DFT results

ZnRu₃Si₂ (P4/mmm, no. 123); LAK; mean density of states in a window of roughly ±0.2 eV centred on EF 0.576 states/eV per atom
TaHf₂Cu₆As₆ (P3̄1m, no. 162); HSE06 (remark: doubtful: it includes the strain energy of another functional's geometry); formation energy -0.40 eV atom⁻¹
As₂S₃ (arsenic(III) sulfide) (P2₁/m, no. 11), lattice fixed to that of Sb₂S₃; r²SCAN+D4; calculated band gap 0.56 eV; vs observed: unstrained As2S3 (monoclinic, P21/c): band gap 2.6 eV
BiSbSe₂Te (P3m1, no. 156), lattice fixed to that of InSbSe₂Te; HSE12; calculated minimum direct band gap 0.767 eV; vs observed: unstrained BiSbSe2Te (alloy, R-3m): band gap 0.26 eV (5 K, onset of infrared transmittance)
Co₄NbLa (F4̄3m, no. 216); MACE-MPA-0 (machine-learned potential); elastic constant C11 101.7 GPa; elastic constant C12 105.3 GPa; elastic constant C44 7.27 GPa
Bi₄Li₂CaBa (Imma, no. 74); vdW-DF2 (remark: doubtful); mean density of states in a window of roughly ±0.4 eV centred on EF 0.644 states/eV per atom
RuCrNb₂ (Fm3̄m, no. 225); WC (remark: doubtful); average Fermi velocity 3.404 10⁵ m/s
cubic Al₃Pu; LDA (VWN); mean density of states in a window of roughly ±0.4 eV centred on EF 1.101 states/eV per atom; maximum local spin moment 4.859 μ_B
W₆S₃O (Amm2, no. 38); r²SCAN+rVV10; mean density of states in a window of roughly ±0.2 eV centred on EF 0.710 states/eV per atom
Cd₅MgS₄Te₂ (P3m1, no. 156); HSE06; volume per atom 28.2 Å³/atom
VFeNi2 (P4/mmm), +1% biaxial strain in the (001) plane, other dimensions held; rev-vdW-DF2 (remark: doubtful); calculated band gap 0.00 eV
Pd₃V (Pm3̄m, no. 221); r2SCAN; formation energy -0.26 eV atom⁻¹
VNa₂RbO₄ (I4̄2m, no. 121); SCAN+rVV10; volume per atom 15.2 Å³/atom
HfTiZr2S8 (C2); r²SCAN+D3(BJ); volume per atom 21.7 Å³/atom
PtSnTiSe₆ (P3m1, no. 156), uniaxially strained by +2% along [11̄00]; HSE06+D3(BJ) (remark: doubtful); calculated minimum direct band gap 0.489 eV
Mo₂WTaSe₈ (Imm2, no. 44); GFN1-xTB (tight binding); volume per atom 19.1 Å³/atom